First-principles data

RuPdSi4 [R-3m, No. 166] (lattice fixed to that of RuCoSi4) was studied in GGA-PBEsol, where its average nearest-neighbor distance equals 2.358 Å and its ⟨d⟩ from the Pd site to its 8 NNs equals 2.401 Å.
TaNbRu6 [P4/mmm, No. 123] (shear strain of +1.2% between the [001] and [110] directions) was studied in r²SCAN, where its average nearest-neighbor distance equals 2.729 Å, its d_min(Nb–first shell) equals 2.730 Å and its maximum distance from Nb to its first-shell neighbors equals 2.753 Å.
Within GGA-PBEsol, RuCr2MoN4 [Pmm2] (on the lattice of NbCr2MoN4) is found to have an average nearest-neighbor distance of 2.013 Å and a ⟨d⟩ from the Ru site to its 6 NNs of 2.220 Å.
Within GGA-PBE, CoPtCu2 [P2/m, No. 10] (lattice fixed to that of CoPtNi2) is found to have an average nearest-neighbor distance of 2.579 Å and a ⟨d⟩ from the Cu site to its 12 NNs of 2.591 Å.
Within GGA-PBE, an ultrathin sheet of ZrMoS4 (under an in-plane biaxial strain of +3.6%) is found to have an average nearest-neighbor distance of 2.487 Å, a geometric thickness (center to center of the outermost atoms) of 3.100 Å, a d_min(S–first shell) of 2.465 Å and a maximum distance from S to its first-shell neighbors of 2.675 Å.
Within GGA-PBEsol, CaAl2HfO6 [Imm2, No. 44] (+2.4% [100] uniaxial strain, lateral dimensions fixed) is found to have an average nearest-neighbor distance of 1.944 Å, a d_min(Hf–first shell) of 2.046 Å and a maximum distance from Hf to its first-shell neighbors of 2.098 Å.
Within GGA-PBEsol, β-Si3N4 [P63/m] (-1.5% uniaxial strain along [0001], other dimensions held) is found to have an average nearest-neighbor distance of 1.733 Å, a d_min(Si–first shell) of 1.732 Å and a maximum distance from Si to its first-shell neighbors of 1.741 Å.
Within GGA-PBEsol, a sheet of SbTe2 (on the lattice of CoTe2) is found to have an average nearest-neighbor distance of 2.922 Å, a geometric thickness (center to center of the outermost atoms) of 4.154 Å and a ⟨d⟩ from the Sb site to its 6 NNs of 2.922 Å.
Ti2V2Si3Ge [Pm] (+2% uniaxial strain along [010], other dimensions held) was studied in r²SCAN, where its average nearest-neighbor distance equals 2.480 Å, its d_min(Si–first shell) equals 2.380 Å and its maximum distance from Si to its first-shell neighbors equals 2.802 Å.
CdZnSSe [P3m1, No. 156] (+2% (0001) biaxial strain, out-of-plane dimension fixed) was studied in GGA-PBE, where its average nearest-neighbor distance equals 2.515 Å, its d_min(Zn–first shell) equals 2.494 Å and its maximum distance from Zn to its first-shell neighbors equals 2.498 Å.
Within PBE+D3(BJ), Nb2W2S7Se [Pm, No. 6] (-3.6% [100] uniaxial strain, lateral dimensions fixed) is found to have an average nearest-neighbor distance of 2.417 Å, a d_min(Se–first shell) of 2.520 Å and a maximum distance from Se to its first-shell neighbors of 2.567 Å.
Within r²SCAN, Pb2Si [Imm2, No. 44] (+1.5% [100] uniaxial strain, lateral dimensions fixed) is found to have an average nearest-neighbor distance of 2.749 Å, a d_min(Pb–first shell) of 2.697 Å and a maximum distance from Pb to its first-shell neighbors of 3.006 Å.
CrMoC [I-4m2] (on the lattice of WMoC) was studied in GGA-PBEsol, where its average nearest-neighbor distance equals 1.973 Å and its ⟨d⟩ from the Cr site to its 3 NNs equals 2.074 Å.
A sheet of In5GaSe6 (+1.5% biaxial strain in its plane) was studied in r²SCAN, where its average nearest-neighbor distance equals 2.615 Å, its geometric thickness (center to center of the outermost atoms) equals 5.345 Å, its d_min(Se–first shell) equals 2.479 Å and its maximum distance from Se to its first-shell neighbors equals 2.688 Å.
Ga2NP [R3m] (on the lattice of Al2NP) was studied in r²SCAN, where its average nearest-neighbor distance equals 2.045 Å and its average first-shell bond length around the Ga site equals 2.038 Å.
Within GGA-PBEsol, Hf2RhGa [Pmmm, No. 47] (lattice fixed to that of Ti2RhGa) is found to have an average nearest-neighbor distance of 2.718 Å and a ⟨d⟩ from the Hf site to its 12 NNs of 2.754 Å.
Within GGA-PBEsol, AlBiFe2O6 [R3, No. 146] (lattice fixed to that of TiBiFe2O6) is found to have an average nearest-neighbor distance of 1.966 Å and a ⟨d⟩ from the Al site to its 6 NNs of 1.954 Å.
Within GGA-PBE, ZrTaNbN3 [C2/m, No. 12] (remark: doubtful: the cells may differ in a second way, such as a distortion that only some of them made, so their differences needn't come from the stated change) is found to have an average nearest-neighbor distance of 2.205 Å.
BaSrMo2O6 [P4/mmm, No. 123] (+2% (110) biaxial strain, out-of-plane dimension fixed) was studied in GGA-PBEsol, where its average nearest-neighbor distance equals 2.176 Å, its d_min(O–first shell) equals 1.998 Å and its maximum distance from O to its first-shell neighbors equals 2.067 Å.
chromium nitride [I4/mmm, No. 139] (+1% (001) biaxial strain, out-of-plane dimension fixed) was studied in GGA-PBEsol, where its average nearest-neighbor distance equals 2.030 Å, its d_min(Cr–first shell) equals 2.030 Å and its maximum distance from Cr to its first-shell neighbors equals 2.060 Å.
PbGeO2Te [I4mm] (on the lattice of PbSnO2Te) was studied in GGA-PBEsol, where its average nearest-neighbor distance equals 2.404 Å and its ⟨d⟩ from the Ge site to its 4 NNs equals 2.066 Å.
Ta3VS10 [P4mm, No. 99] (lattice fixed to that of Ta3NbS10) was studied in GGA-PBE, where its average nearest-neighbor distance equals 2.321 Å and its ⟨d⟩ from the V site to its 5 NNs equals 2.318 Å.
An ultrathin sheet of NbWSe3S (under an in-plane biaxial strain of +1.6%) was studied in GGA-PBEsol, where its average nearest-neighbor distance equals 2.489 Å, its geometric thickness (center to center of the outermost atoms) equals 3.364 Å, its d_min(S–first shell) equals 2.413 Å and its maximum distance from S to its first-shell neighbors equals 2.462 Å.
Within PBE+D3(BJ), VPt2Se4Te2 [C2/m, No. 12] (+1.6% [010] uniaxial strain, lateral dimensions fixed) is found to have an average nearest-neighbor distance of 2.562 Å, a d_min(Se–first shell) of 2.527 Å and a maximum distance from Se to its first-shell neighbors of 2.580 Å.
La3YO6 [Pm] (-1.5% biaxial strain in the (001) plane, other dimensions held) was studied in r²SCAN, where its average nearest-neighbor distance equals 2.332 Å, its d_min(Y–first shell) equals 2.227 Å and its maximum distance from Y to its first-shell neighbors equals 2.241 Å.
Cu4ICl3 [P-43m] (-3% biaxial strain in the (111) plane, other dimensions held) was studied in r²SCAN, where its average nearest-neighbor distance equals 2.316 Å, its d_min(I–first shell) equals 2.489 Å and its maximum distance from I to its first-shell neighbors equals 2.558 Å.
Within GGA-PBEsol, an ultrathin sheet of cobalt chloride (-1.5% uniaxial strain along the shortest lattice vector) is found to have an average nearest-neighbor distance of 2.377 Å, a geometric thickness (center to center of the outermost atoms) of 2.671 Å, a d_min(Co–first shell) of 2.377 Å, a maximum distance from Co to its first-shell neighbors of 2.394 Å and an in-plane strain perpendicular to the loading direction of 1.187 %.
HfZrSi2O8 [I-4m2, No. 119] (-4.5% (110) biaxial strain, out-of-plane dimension fixed) was studied in GGA-PBEsol, where its average nearest-neighbor distance equals 1.668 Å, its d_min(O–first shell) equals 1.591 Å and its maximum distance from O to its first-shell neighbors equals 1.592 Å.
Within GGA-PBE, Si2GeSn [Pmm2, No. 25] (-2.4% (001) biaxial strain, out-of-plane dimension fixed) is found to have an average nearest-neighbor distance of 2.432 Å, a d_min(Ge–first shell) of 2.418 Å and a maximum distance from Ge to its first-shell neighbors of 2.593 Å.
Within GGA-PBEsol, orthorhombic lanthanum titanium trioxide (+1.5% (001) biaxial strain, out-of-plane dimension fixed) is found to have an average nearest-neighbor distance of 2.109 Å, a d_min(O–first shell) of 2.018 Å and a maximum distance from O to its first-shell neighbors of 2.022 Å.
As measured, AuSb2 (Fm-3m) has a = 6.656 Å (diffraction). gold diantimonide [Fm-3m, No. 225] was studied in GGA-PBEsol, where its average nearest-neighbor distance equals 2.932 Å, its lattice parameter a equals 6.772 Å and its ⟨d⟩ from the Sb site to its 4 NNs equals 2.932 Å.
Within GGA-PBE, NaMnF4 [P21/c, No. 14] (+3% (001) biaxial strain, out-of-plane dimension fixed) is found to have an average nearest-neighbor distance of 1.945 Å, a d_min(Mn–first shell) of 1.853 Å and a maximum distance from Mn to its first-shell neighbors of 1.893 Å.